| Compound | Symmetry | System | experiment | Functional | Remark | Volume per atom [A^3/atom] |
|---|---|---|---|---|---|---|
| Ni3AgCuIn | P-6m2 | at 2.5 GPa | - | PBE | - | 13.7 |
| Ti2N | R-3m | - | Ti2N (I41/amd): volume 12.58 Å³/atom (diffraction) | PET-MAD-S 1.6 (machine-learned potential) | - | 12.5 |
| tetragonal TiPbO3 | P4mm | +0.8% (110) biaxial strain | unstrained TiPbO3 (P4mm): volume 12.66 Å³/atom (90 K, diffraction) | PBE+U | - | 14.1 |
| rutile HfO2 | P4_2/mnm | +3% (001) biaxial strain | unstrained HfO2 (P21/c): volume 11.53 Å³/atom (diffraction) | PBE | - | 13.4 |
| Cs3Bi | Fm-3m | - | - | SevenNet-0 (machine-learned potential) | - | 49.7 |
| ordered Ga0.75Al0.25N | P3m1 | +2% axial strain in the [0001] direction | - | PBEsol | - | 11.6 |
| rock-salt GaN | Fm-3m | - | GaN (P63mc): volume 11.52 Å³/atom (diffraction) | PBE | - | 9.7 |
| Mn3Ta3Sb2 | Pmm2 | +1.2% (010) biaxial strain | - | PET-OMat-S (machine-learned potential) | - | 17.2 |
| Sn2Cu3Mn3 | P4mm | - | - | PBEsol | - | 13.9 |
| AlYO3 | I4/mcm | at p = 2 GPa | AlYO3 (P63/mmc) at ambient pressure: volume 12.34 Å³/atom (diffraction) | PET-OMat-S (machine-learned potential) | - | 10.2 |
| TaWNi6 | P-6m2 | - | - | EAM (force field) | - | 11.8 |
| MoWS2Te2 | P-6m2 | -0.8% (10-10) biaxial strain | - | rev-vdW-DF2 | - | 21.2 |
| Cu2InSb | Pmma | - | - | MACE-MPA-0 (machine-learned potential) | - | 19.4 |
| V3MnAg2O8 | R3m | - | - | PBE | not the ground state | 11.9 |
| low quartz (SiO2) | - | at p = 4 GPa | SiO2 (P3221) at ambient pressure: volume 12.57 Å³/atom (diffraction) | non-SCC DFTB (tight binding) | - | 11.0 |
| HfZrO4 | I41/a | +3% biaxial strain in the (001) plane | - | PBEsol | - | 11.5 |
| ordered GaSe0.25S0.75 | P3m1 | at p = 1 GPa | - | PBE+D3(BJ) | - | 21.5 |
| Al2B4N5Sb | Amm2 | - | - | PBE+D3(BJ) | - | 13.2 |
| KCrP2O7 | C2 | - | - | PBE | - | 15.7 |
| awaruite (FeNi3) | - | - | volume 11.14 Å³/atom (diffraction) | TPSS | - | 10.7 |
| Ca4Al2TaNbO12 | I4/mmm | - | - | r2SCAN+rVV10 | - | 11.5 |
| Nb2CN | C2/m | - | - | PET-OMat-S (machine-learned potential) | - | 11.3 |
| Ga6As3PSb2 | P1 | - | - | PBEsol | - | 24.0 |
| GaAg2Sr | R-3m | - | - | PET-OMat-S (machine-learned potential) | - | 25.2 |